Simulation summary

Task: estimate the GGA-PBEsol result for orthorhombic FeCoAs2 [Pmn2_1] (remark: doubtful).
Answer: density of states within about 0.2 eV of the Fermi energy 0.357 states/eV per atom

Task: estimate the r²SCAN result for tetragonal ZrTaC2 [P4/mmm].
Answer: unit-cell parameter a 3.241 angstrom, lattice constant c 4.571 angstrom, crystal density 10.25 g/cm3 and mean nearest-neighbour distance 2.285 angstrom

Q: What does r²SCAN give for thortveitite-type Mg2As2O7 [C2/m] (-1% uniaxial strain along [100])?
A: The calculated lowest direct band-gap energy E_dir is 4.184 eV.

Task: estimate the HSE06@PBE result for rhombohedral ordered In0.5Al1.5O3 [R3] (+3% biaxial strain in the (11-20) plane, other dimensions held).
Answer: calculated lowest direct band-gap energy E_dir 5.016 eV

Task: estimate the optB88-vdW result for trigonal WMoS2Se2 [P3m1] (+0.5% biaxial strain in the (0001) plane).
Answer: calculated lowest direct band-gap energy E_dir 1.408 eV
As measured, WMoS2Se2 (alloy, P63/mmc) has an optical gap of 1.74 eV (nanostructure, UV-Vis absorbance).

Task: estimate the LAK result for rhombohedral CuZnSe2 [R3m] (-2% biaxial strain in the (0001) plane).
Answer: density of states within about 0.2 eV of the Fermi energy 0.462 states/eV per atom and mean Fermi velocity ⟨vF⟩ 4.389 10⁵ m/s

Q: What does PBE0 give for trigonal ordered Cs0.5Rb0.5Cl [P-3m1] (+3% biaxial strain in the (0001) plane, other dimensions held)?
A: The calculated band gap is 6.8 eV.

Task: estimate the LDA result for orthorhombic ordered Zr0.5Ti0.5O2 [Cmmm] (+2.4% biaxial strain in the (001) plane) (remark: doubtful).
Answer: total energy per atom referenced to zero strain 14.18 meV/atom